DFT results

crystal  symmetry  case  functional  result  experimental value
Ba3CrO4F  I4/mcm  -  PBE+U  unit cell dimension a 7.228 Å; unit cell dimension c 12.23 Å  -
Ce3ZrO8  C2/m  -1.5% biaxial strain in the (100) plane  PBEsol  unit cell dimension a 12.63 Å; b-axis lattice constant 3.716 Å; unit cell dimension c 6.414 Å; crystallographic density D_x 7.156 g/cm3; average nearest-neighbor distance 2.249 Å; minimum first-shell distance around O 2.181 Å  -
monoclinic scandium oxide (Sc2O3)  C2/m, monoclinic  -2.4% axial strain in the [001] direction  r²SCAN  unit cell dimension a 11.97 Å; b-axis lattice constant 3.179 Å; unit cell dimension c 6.615 Å; crystallographic density D_x 3.827 g/cm3; average nearest-neighbor distance 2.033 Å; minimum first-shell distance around Sc 2.007 Å  unstrained Sc2O3 (Ia-3): density = 3.88 g/cm³
LuTaS2Se2  -  two-dimensional (2D) nanosheet  PBEsol  unit cell dimension a 3.605 Å; b-axis lattice constant 6.427 Å; average nearest-neighbor distance 2.512 Å; out-of-plane distance between the outermost atoms 3.055 Å; minimum first-shell distance around Se 2.572 Å; largest Se–ligand distance in the first coordination shell 2.768 Å  -
Hf2Au  I4/mmm  +0.75% biaxial strain in the (001) plane  PBEsol  unit cell dimension a 3.233 Å; unit cell dimension c 11.44 Å; crystallographic density D_x 15.38 g/cm3; average nearest-neighbor distance 2.942 Å; minimum first-shell distance around Au 2.942 Å; largest Au–ligand distance in the first coordination shell 3.233 Å  unstrained Hf2Au (C11b, I4/mmm): a = 3.231, c = 11.606 Å
hexagonal SrPbH4  P-6m2, hexagonal  -  LDA  unit cell dimension a 3.984 Å; unit cell dimension c 5.248 Å; crystallographic density D_x 6.880 g/cm3; average nearest-neighbor distance 2.397 Å  -
monoclinic WMo3N4  C2/m, monoclinic  +1.2% equibiaxial strain in (100)  r²SCAN  unit cell dimension a 12.36 Å; b-axis lattice constant 2.887 Å; unit cell dimension c 5.009 Å; crystallographic density D_x 10.71 g/cm3; average nearest-neighbor distance 2.166 Å; minimum first-shell distance around Mo 2.152 Å  -
Ce4AuPdCu2  Pmmm  at 4 GPa  PBE  unit cell dimension a 4.161 Å; b-axis lattice constant 6.277 Å; unit cell dimension c 6.244 Å; crystallographic density D_x 10.09 g/cm3; average nearest-neighbor distance 2.922 Å; minimum first-shell distance around Pd 3.075 Å  -
monoclinic WMoTe4  P2_1/m, monoclinic  -  PBE+D3(BJ)  unit cell dimension a 6.302 Å; b-axis lattice constant 3.481 Å; unit cell dimension c 13.40 Å; crystallographic density D_x 8.948 g/cm3; average nearest-neighbor distance 2.738 Å; β (conventional cell) 93.96 degrees  -
orthorhombic Pd2Ag  Cmcm, orthorhombic  8 GPa  PBEsol  unit cell dimension a 3.913 Å; b-axis lattice constant 11.67 Å; unit cell dimension c 3.825 Å; crystallographic density D_x 12.20 g/cm3; average nearest-neighbor distance 2.719 Å; average nearest-neighbor distance at the 12-coordinate Ag site 2.742 Å  -
cubic GdMn4P12  Im-3, cubic  -  PBE+U  unit cell dimension a 7.930 Å  -
tetragonal Co2HfSi2  I4/mmm, tetragonal  +1.6% axial strain in the [001] direction  PBEsol  unit cell dimension a 3.673 Å; unit cell dimension c 9.674 Å; crystallographic density D_x 8.973 g/cm3; average nearest-neighbor distance 2.346 Å; minimum first-shell distance around Si 2.221 Å; largest Si–ligand distance in the first coordination shell 2.339 Å  -
trigonal Cu2CdSnO4  P-3m1, trigonal  -  r²SCAN  unit cell dimension a 3.409 Å; unit cell dimension c 11.54 Å; crystallographic density D_x 6.033 g/cm3; average nearest-neighbor distance 1.907 Å; minimum first-shell distance around Sn 2.204 Å; largest Sn–ligand distance in the first coordination shell 2.204 Å  -
tausonite (strontium titanate)  -  6 GPa  PBEsol  unit cell dimension a 3.857 Å; crystallographic density D_x 5.311 g/cm3; average nearest-neighbor distance 2.088 Å; minimum first-shell distance around Sr 2.727 Å; largest Sr–ligand distance in the first coordination shell 2.727 Å; (V − V_0)/V_0 -2.983 %  SrTiO3 (perovskite, Pm-3m) at ambient pressure: a = 3.905 Å (298 K); SrTiO3 (tausonite, cubic perovskite, Pm-3m) at ambient pressure: density = 5.12 g/cm³
monoclinic W2MoS6  Cm, monoclinic  +2.4% equibiaxial strain in (001)  PBE+D3(BJ)  unit cell dimension a 12.47 Å; b-axis lattice constant 3.232 Å; unit cell dimension c 9.484 Å; crystallographic density D_x 6.714 g/cm3; average nearest-neighbor distance 2.399 Å; minimum first-shell distance around W 2.392 Å  -
rhombohedral InGaAl2O6  R3, rhombohedral  +1.5% axial strain in the [11-20] direction  PBEsol  unit cell dimension a 5.021 Å; unit cell dimension c 13.30 Å; crystallographic density D_x 5.683 g/cm3; average nearest-neighbor distance 1.913 Å; minimum first-shell distance around Al 1.871 Å; largest Al–ligand distance in the first coordination shell 2.011 Å  -
orthorhombic SnGeSSe  Pmc2_1, orthorhombic  -  rev-vdW-DF2  unit cell dimension a 3.953 Å; b-axis lattice constant 4.330 Å; unit cell dimension c 11.19 Å; crystallographic density D_x 5.240 g/cm3; average nearest-neighbor distance 2.530 Å; minimum first-shell distance around Sn 2.695 Å  -
tetragonal SmNi9Pb2  I4_1/amd, tetragonal  -  PBE  unit cell dimension a 10.20 Å; unit cell dimension c 6.780 Å  -
Si5GeP8  Pm  -  PBE  unit cell dimension a 9.608 Å; b-axis lattice constant 3.605 Å; unit cell dimension c 9.631 Å; crystallographic density D_x 2.642 g/cm3; average nearest-neighbor distance 2.254 Å; β (conventional cell) 119.7 degrees  -
tetragonal Ta5Nb5Si6  I-4, tetragonal  +1.6% equibiaxial strain in (001)  PBE  unit cell dimension a 6.681 Å; unit cell dimension c 11.79 Å; crystallographic density D_x 9.706 g/cm3; average nearest-neighbor distance 2.594 Å; minimum first-shell distance around Nb 2.605 Å; largest Nb–ligand distance in the first coordination shell 3.268 Å  -
vanadium diselenide (VSe2)  -  two-dimensional (2D) nanosheet  PBE  unit cell dimension a 3.351 Å; average nearest-neighbor distance 2.497 Å; out-of-plane distance between the outermost atoms 3.158 Å; minimum first-shell distance around V 2.497 Å; largest V–ligand distance in the first coordination shell 2.497 Å  -
CuPt-ordered Ga2AsSb  -  Pm atomic arrangement with 50% mixed pairs  PBE  unit cell dimension a 4.236 Å; unit cell dimension c 20.75 Å; crystallographic density D_x 5.191 g/cm3; average nearest-neighbor distance 2.543 Å  -
orthorhombic ruthenium diboride  -  -  PBE  unit cell dimension a 2.877 Å; b-axis lattice constant 4.653 Å; unit cell dimension c 4.050 Å; crystallographic density D_x 7.515 g/cm3; average nearest-neighbor distance 1.938 Å  a = 2.865 Å (neutron powder diffraction, on the paper's own axes), density = 7.567 g/cm³ (X-ray)
1T-hafnium disulfide  -  +1.5% equibiaxial strain in (0001)  PBE+D3(BJ)  unit cell dimension a 3.652 Å; unit cell dimension c 5.722 Å; crystallographic density D_x 6.095 g/cm3; average nearest-neighbor distance 2.547 Å; minimum first-shell distance around S 2.547 Å; largest S–ligand distance in the first coordination shell 2.547 Å  unstrained HfS2 (CdI2 type, P-3m1): a = 3.635 Å; unstrained HfS2 (hexagonal, P-3m1): density = 6.03 g/cm³ (theoretical density)